{"compound": "O1 Zn1", "space_group": "Pbca", "system": "(001) face, film 8.4 angstroms in thickness", "method": "HSE06", "theoretical smallest direct gap [eV]": 2.800, "expt.": "bulk O1 Zn1 (P63mc): band gap = 3.37 eV (powder, 10 K, photoluminescence)"}
{"compound": "LaGa3", "space_group": "C2/m", "system": "(010) surface, 10.6 Å film", "method": "HSE06", "theoretical bandgap energy [eV]": 0.00}